| crystal | space group | case | theory | result | experimental value |
|---|---|---|---|---|---|
| LiPt₄Au₂Cd | Pmmm | - | PET-OMat-S (machine-learned potential) | volume 16 Å³ per atom | - |
| CoPd | P-3m1 | - | MACE-MPA-0 (machine-learned potential) | energy of formation 0.1 eV per atom | - |
| B₂NP | P-6m2 | - | LDA+SOC | energy of formation 0.1 eV per atom | - |
| cubic perovskite potassium zinc fluoride | - | uniaxial [001] strain of -0.75% | r²SCAN | volume 13 Å³ per atom | unstrained KZnF3 (Pm-3m): volume = 13.29 Å³/atom (diffraction) |
| InAlAsSb | Pmm2 | - | GGA-PBE | volume 30 Å³ per atom | - |
| SnGe₂O₆ | C2 | ε_biax = +2.4% in the (001) plane | HSE06@PBE | calculated smallest direct gap 4.581 eV | - |
| CoCu | C2/m | - | GGA-PBE | density of states within about 0.2 eV of the Fermi level 0.981 states/eV per atom; mean Fermi velocity 2.615 10⁵ m/s; spin polarisation near the Fermi level -65.40 %; largest spin moment on one atom 1.596 μB | - |
| Fe₃Co₂Mn | P-3m1 | +2% biaxial strain parallel to (10-10), zero out-of-plane strain | AM05 | net moment 2.2 μB per atom | - |
| Sn₆S₅Se | P-3m1 | - | GGA-PBEsol | energy of formation -0.5 eV per atom | - |
| Sr₂ZrSnO₆ | I4/m | - | GGA-PBEsol | lattice constant a 5.720 Å; lattice constant c 8.258 Å; density 5.915 g/cm³; mean distance to the nearest neighbour 2.169 Å; shortest distance from Sn to its first shell of neighbours 2.058 Å; longest distance from Sn to its first shell of neighbours 2.062 Å | - |
| bct Si | I4/mmm | - | PW91 | elastic Debye temperature 554.8 K | Si (phase not stated): Debye temperature = 645 K (low temperature limit) |
| CuGaSSe | Cc | P = 8 GPa | GGA-PBEsol | change in volume -8.016 % | - |
| orthorhombic ZnSb | Pbca | -1% uniaxial strain along [100] | r²SCAN | energy relative to the unstrained cell 0.631 meV/atom; uniaxial stress, positive in tension -0.838 GPa | - |
| A15 Ta3Au | Pm-3n | -3% biaxial strain in the (110) plane | WC | density of states within about 0.2 eV of the Fermi level 1.251 states/eV per atom | - |
| CaCu5-type SrCu₅ | P6/mmm | -3% biaxial strain parallel to (0001), zero out-of-plane strain | PET-OMAD-S (machine-learned potential) | lowest optical phonon at the zone centre (negative if imaginary) 78.92 cm⁻¹ | - |
| Hf3Zr3N4O6 | Cm | +1% uniaxial strain along [010] | HSE06@PBE | calculated band gap 4.3 eV | - |